Simulation summary

* InAlP2 (P-4m2), +2% biaxial strain in the (001) plane: GW (G0W0 from r²SCAN) calculated E_g^dir 2.532 eV [measured: Al0.5In0.5P (alloy, F-43m): smallest direct gap = 2.69 eV (film, 5 K)]
* MgCu5 intermetallic (P-62m): HSE06 ΔE_f -0.04 eV per atom
* hafnium niobium oxide (HfNb2O7) (Pa-3), at a pressure of 6 GPa: TASK calculated E_g 5.20 eV
* BaCa3Pb8 (R32): PET-MAD-S 1.6 (machine-learned potential) lowest zone-center optical phonon frequency (negative if imaginary) -61.93 cm⁻¹
* As4Rh4S3Se (R3): PET-OMAD-S+D3(BJ) (machine-learned potential) shear modulus (VRH average) 84.94 GPa, E_Hill 215.9 GPa, highest Γ-point phonon frequency of the simulation cell 369.5 cm⁻¹, formation energy referenced to the P213 phases of RhAsS and RhAsSe 8.522 meV per atom, polycrystalline Poisson's ratio ν (Hill average) 0.271, isotropic aggregate V_P 5.907 km/s
* ZnCdSeTe (R3m): r2SCAN highest Γ-point phonon frequency of the simulation cell 187.9 cm⁻¹
* NaAlS2 (P-3m1): WC (remark: doubtful) directionally averaged hole effective mass (harmonic mean) 0.777 m₀
* GeMg4N8Si3 (P1), +2.4% strain applied along the [010] axis: PBEsol+D3(BJ) calculated E_g 3.57 eV
* AsK2Mg2P (P4mm), (1,1) superlattice: r2SCAN crystallographic density D_x 2.497 g/cm³, nearest-neighbor distance averaged over all atoms 2.915 angstrom, length of lattice vector a 4.493 angstrom, c 7.666 angstrom, mean nearest-neighbour (NN) distance of phosphorus for a coordination number of 4 2.639 angstrom, mean nearest-neighbour (NN) distance of arsenic for a coordination number of 4 2.694 angstrom
* titanium copper germanide (Ti2CuGe) (P4/mmm): PBEsol elastic constant C13 132.7 GPa, elastic constant C33 203.4 GPa, elastic constant C44 106.6 GPa, polycrystalline Poisson's ratio ν (Hill average) 0.340, isotropic aggregate V_P 5.627 km/s, aggregate shear-wave velocity V_S 2.770 km/s
* CsH2N (P21/m): SG4 volume per atom 17.6 Å³ per atom
* O5SSbScZn2 (P1): SCAN+rVV10 (remark: doubtful: it includes the strain energy of another functional's geometry) formation energy referenced to the R3 phases of ScZn2SbO6 and ScZn2SbS6 59.77 meV per atom
* Sr2MgAlIn2 intermetallic (Cm): HSEsol+SOC calculated E_g 0.00 eV
* Tl2PbCl6 (P-3m1): r²SCAN+rVV10 (remark: doubtful: it relaxed to a cell whose proportions differ from the given one's by over 8%) ΔE_f -1.08 eV per atom
* Ge2PbSi (C2/m): PET-OMat-S (machine-learned potential) (remark: without LO-TO splitting) highest-frequency Γ mode without LO–TO splitting 351 cm⁻¹
* IrN2 (P21/c), +1.2% biaxial strain in the (010) plane: HISS volume per atom 9.0 Å³ per atom